CHF2KO4S2 (P21/c): theory against experiment

Volume: calculated: r2SCAN+rVV10 13.51 Å³/atom | measured: 14.41 Å³/atom (294 K, diffraction)